DFT results

formula; symmetry; case; measured; functional; remark; electron band mass [m_0]
CdSn3O4; P4mm; -; -; rVV10; -; 1.03
InAl3N4; Pm; +4.5% biaxial strain in the (001) plane; -; GLLB-SC; -; 0.24
CuAu-ordered Ga2PAs; P-4m2; -0.8% biaxial strain in the (001) plane; -; PBE+D3; -; 0.06
BiSb3S6; -; 2D form, +2% in-plane uniaxial strain perpendicular to the shortest lattice vector; -; DFT (LDA); -; 0.45
SnZnO2; P4mm, no. 99; -; -; GLLB-SC; doubtful; 0.33
SrCaHfSnO6; F-43m, no. 216; -; -; DFT-PBEsol; -; 0.35
SnSi3CGe3; Cm, no. 8; (001) plane strained biaxially by -2.25%, remaining dimensions unchanged; -; DFT-PBE; doubtful: the gap is so narrow that the bands may be inverted; 0.23
MoCl6; Im-3m, no. 229; -; -; DFT (LDA); -; 1.54
ordered Zr0.25Ti0.75O2; P2/m, no. 10; -; -; vdW-DF-cx; doubtful; 0.86
ordered Hf0.25Zr0.25Ti0.5O2; P2, no. 3; +1% uniaxial deformation along [010]; -; DFT-PBEsol; -; 2.03
ordered Sn0.5Ge0.25Si0.25O2; Cmm2, no. 35; -; -; DFT-PBE; -; 0.22
PbAl2HfO6; P4/mmm, no. 123; -; -; DFT-PBEsol; -; 0.48
PbGa2O4; Cc, no. 9; biaxial ε∥ = +0.75%, (001) plane; -; DFT (LDA); doubtful; 0.89
ordered Zn0.25Cd0.75Se; P-43m, no. 215; -; -; mBJ; -; 0.17
GeSi2; P3m1, no. 156; -; -; DFT-PBEsol; -; 0.27
GaAlO3; Pmn21; -; -; DFT-r2SCAN; -; 0.41
ZnGeN2; Pna21, no. 33; lattice parameters set to ZnSiN2 values; -; revPBE+D3(BJ); -; 0.24
ScAuF4; R-3m, no. 166; -; -; DFT-PBE; -; 0.70
AuAlTi2O6; Pmm2, no. 25; -; -; LDA+U; doubtful; 0.85
ordered Sn0.75Ge0.25O2; P2, no. 3; -; -; LAK; -; 0.22
PbSi4C5; R3m, no. 160; -; -; GFN1-xTB (tight binding); -; 0.42
Ti3Si3N8; P-6, no. 174; -; -; BLYP; -; 1.26
ZrCl4; P2/c; +2.4% shear strain between [001] and [010]; -; PBE+D3(BJ); doubtful; 3.06
zinc-blende CdSe; F-43m; +2% biaxial strain in the (001) plane; CdSe (F-43m): electron mass 0.119 m_e (film, doped, 10.5 nm, 4.2 K, cyclotron resonance); DFT-PBEsol; -; 0.04
Ca2WTeO8; I-4; -1% biaxial strain in the (100) plane; -; DFT-r2SCAN; -; 1.19
NaTaSO2; P4/mmm, no. 123; biaxial ε∥ = -1%, (110) plane; -; DFT (LDA); -; 0.25
Mg5SSe3Te; Imm2; -; -; r2SCAN+rVV10; -; 0.25
ordered MgSe0.8Te0.2; I-4m2, no. 119; -; -; DFT-PBE; -; 0.19
TiSiC2; P3m1, no. 156; -; -; DFT-PBEsol; -; 0.89
BaSrHf2O6; P4/mmm; -; -; DFT-PBEsol; -; 0.46
Pb2TiSnO6; P4/mmm; -; -; DFT-PBEsol; doubtful; 0.71
Pb3ZrTi2O9; Pmm2, no. 25; +0.75% uniaxial deformation along [100]; -; DFT-PBEsol; doubtful; 1.05